Q: What does PBE+D3 give for InS (Fm-3m)?
A: The elastic stiffness c44 is 16.41 GPa, the ν_VRH is 0.383, the v_L (polycrystal) is 3.851 km s⁻¹, the transverse sound velocity v_t of the polycrystalline aggregate is 1.675 km s⁻¹ and the Debye temperature derived from elastic moduli is 200.1 K.

Q: What does MACE-MPA-0 (machine-learned potential) give for HfTaNbC3 (P3m1)?
A: The elastic stiffness c44 is 229.1 GPa, the ν_VRH is 0.240, the v_L (polycrystal) is 7.242 km s⁻¹, the transverse sound velocity v_t of the polycrystalline aggregate is 4.238 km s⁻¹ and the Debye temperature derived from elastic moduli is 617.4 K.

Task: estimate the SevenNet-0 (machine-learned potential) result for MnFeNi (P3m1).
Answer: elastic stiffness c44 83.09 GPa, ν_VRH 0.335, v_L (polycrystal) 7.046 km s⁻¹, transverse sound velocity v_t of the polycrystalline aggregate 3.514 km s⁻¹ and Debye temperature derived from elastic moduli 533.5 K

Task: estimate the GFN1-xTB (tight binding) result for AlGaP2 (P3m1).
Answer: elastic stiffness c44 30.82 GPa, ν_VRH 0.267, Vickers hardness H_V from an empirical formula 5.714 GPa, v_L (polycrystal) 6.298 km s⁻¹, transverse sound velocity v_t of the polycrystalline aggregate 3.549 km s⁻¹ and Debye temperature derived from elastic moduli 420.0 K

Task: estimate the MACE-MPA-0 (machine-learned potential) result for VTaCSi (R3m).
Answer: elastic stiffness c44 27.89 GPa, ν_VRH 0.377, v_L (polycrystal) 5.247 km s⁻¹, transverse sound velocity v_t of the polycrystalline aggregate 2.331 km s⁻¹ and Debye temperature derived from elastic moduli 333.0 K

Task: estimate the MACE-MPA-0+D3(BJ) (machine-learned potential) result for YScN2 (P-4m2).
Answer: elastic stiffness c44 45.23 GPa

Task: estimate the GGA-PBEsol result for B1 ZnSe.
Answer: elastic stiffness c44 37.05 GPa, ν_VRH 0.296, v_L (polycrystal) 4.557 km s⁻¹, transverse sound velocity v_t of the polycrystalline aggregate 2.454 km s⁻¹ and Debye temperature derived from elastic moduli 309.2 K
In the lab, ZnSe (F-43m) shows a longitudinal speed of sound of 4.58 km/s, a transverse speed of sound of 2.46 km/s and a Debye temperature of 273 K (from elastic constants, from measured elastic constants). In the lab, ZnSe (sphalerite, F-43m) shows a Poisson's ratio of 0.28 (CVD material).

Q: What does r2SCAN meta-GGA give for L12 NbIr3?
A: The elastic stiffness c44 is 262.6 GPa, the ν_VRH is 0.236, the v_L (polycrystal) is 5.813 km s⁻¹, the transverse sound velocity v_t of the polycrystalline aggregate is 3.417 km s⁻¹ and the Debye temperature derived from elastic moduli is 458.4 K.

Task: estimate the GGA-PBEsol result for L12 NbCo3 (at 7.5 GPa).
Answer: elastic stiffness c44 196.8 GPa, ν_VRH 0.275, v_L (polycrystal) 7.139 km s⁻¹, transverse sound velocity v_t of the polycrystalline aggregate 3.980 km s⁻¹ and Debye temperature derived from elastic moduli 588.6 K

Q: What does PET-OMAD-S (machine-learned potential) give for Zn2HgS2Te (P3m1) (on the lattice of Cd2HgS2Te)?
A: The elastic stiffness c44 is 16.20 GPa, the ν_VRH is 0.249, the v_L (polycrystal) is 2.915 km s⁻¹, the transverse sound velocity v_t of the polycrystalline aggregate is 1.685 km s⁻¹ and the Debye temperature derived from elastic moduli is 183.8 K.

Task: estimate the PET-OMat-S (machine-learned potential) result for La2Ag17 (R-3m).
Answer: elastic stiffness c44 14.76 GPa, ν_VRH 0.380, v_L (polycrystal) 3.340 km s⁻¹, transverse sound velocity v_t of the polycrystalline aggregate 1.471 km s⁻¹ and Debye temperature derived from elastic moduli 181.1 K

Task: estimate the GGA-PBE result for CsCl-type MgAg.
Answer: elastic stiffness c44 48.86 GPa, Drude plasma energy ħω_p averaged over directions 8.415 eV, direction-averaged ρλ 9.275 10⁻¹⁶ Ω m², ν_VRH 0.305, v_L (polycrystal) 4.157 km s⁻¹ and transverse sound velocity v_t of the polycrystalline aggregate 2.202 km s⁻¹
Experimentally, MgAg (Pm-3m) has a C44 of 49.4 GPa (beta', single crystal, 200 K).